First-principles data

compound, symmetry, system, method, remark, cell volume per atom [Å³/atom], measured
hexagonal Ti3Pd3GeSi2, P-62m, "biaxial ε∥ = -1.2%, (0001) plane", PET-OMat-S (machine-learned potential), -, 15, -
LiNbO3-type LiTaO3, -, -, LDA, -, 10, "volume = 10.57 Å³/atom (293 K, diffraction)"
tetragonal ScAlN2, P4/mmm, -, GGA-PBEsol, -, 10, -
trigonal Hg3SeTe2, P-3m1, -, PET-OMat-S (machine-learned potential), -, 28, -
monoclinic Ta2WMo2, C2/m, "biaxial ε∥ = +0.5%, (001) plane", EAM (force field), -, 17, -
Ga2AlBAs4, Cm, -, GGA-PBEsol, -, 20, -
monoclinic W2MoGeSi5, Cm, uniaxial strain ε = +3% along [001], GGA-PBE, -, 14, -
trigonal TiO2, P3221, -, r²SCAN, -, 20, TiO2 (P42/mnm): volume = 10.41 Å³/atom (diffraction)
Ca2LaNbO6, Pmm2, -, GGA-PBEsol, -, 17, -
zincblende ScN, -, -, GGA-PBE, -, 15, ScN (Fm-3m): volume = 10.94 Å³/atom (diffraction)
orthorhombic MoAg, Cmmm, uniaxial strain ε = +1.5% along [100], PET-OMAD-S (machine-learned potential), -, 16, -
orthorhombic GeSi7, Amm2, -, GGA-PBE, -, 21, -
rhombohedral BiFeO3, R3c, -, GGA-PBE, -, 13, "volume = 12.47 Å³/atom (295 K, diffraction)"
Sn2SiC, P-6m2, -, rev-vdW-DF2, -, 25, -
ZnIn2Te4, I-4, -, GGA-PBE, -, 35, -
B3 ZnO, -, -, GGA-PBEsol, -, 12, "ZnO (P63mc): volume = 11.90 Å³/atom (293 K, diffraction)"
orthorhombic MnFePtNi, Pmmm, -, GGA-PBE, not the ground state; doubtful: it relaxed to a cell whose proportions differ from the given one's by over 8%, 13, -
monoclinic TlMnZr2F11, C2/m, -, PBE+U, -, 17, -
orthorhombic TiSi2O6, C222, -, GGA-PBEsol, -, 16, -
Pb2Hg2S3Se, P3m1, -, GGA-PBEsol, -, 30, -
rhombohedral HfTaO4, R-3m, -, MACE-MPA-0 (machine-learned potential), -, 11, -
In2GaSb3, P3m1, -, PET-MAD-S 1.6 (machine-learned potential), -, 33, -
orthorhombic In3PAsSb, Imm2, "biaxial ε∥ = +1.5%, (100) plane", AM05, -, 31, -
hexagonal MoPt, P-6m2, -, GGA-PBE, -, 16, -
tetragonal Li2PtH4, I4/mmm, -, MACE-MPA-0+D3(BJ) (machine-learned potential), -, 9, -
rhombohedral Ga4NPAs2, R3m, -, PET-MAD-S 1.6 (machine-learned potential), -, 19, -
tetragonal Sr2TiRuO6, P4/mmm, "biaxial ε∥ = +1.2%, (100) plane", r²SCAN, -, 12, -
w-BN, P63mc, "biaxial ε∥ = +1%, (0001) plane", PBE+D3(BJ), -, 6, unstrained BN (F-43m): volume = 5.91 Å³/atom (diffraction)
monoclinic AlIn5As6, Cm, uniaxial strain ε = -1% along [010], MACE-MPA-0 (machine-learned potential), -, 28, -
rhombohedral Ga2Al3P3As2, R3m, "biaxial ε∥ = -1.5%, (0001) plane", GGA-PBE, -, 21, -
rhombohedral CuGaO2, R3m, uniaxial strain ε = -0.5% along [1-100], MACE-MPA-0 (machine-learned potential), -, 13, unstrained CuGaO2 (R-3m): volume = 11.32 Å³/atom (diffraction)
cubic ZrRh, Pm-3m, -, revTPSS, -, 17, volume = 17.24 Å³/atom (diffraction)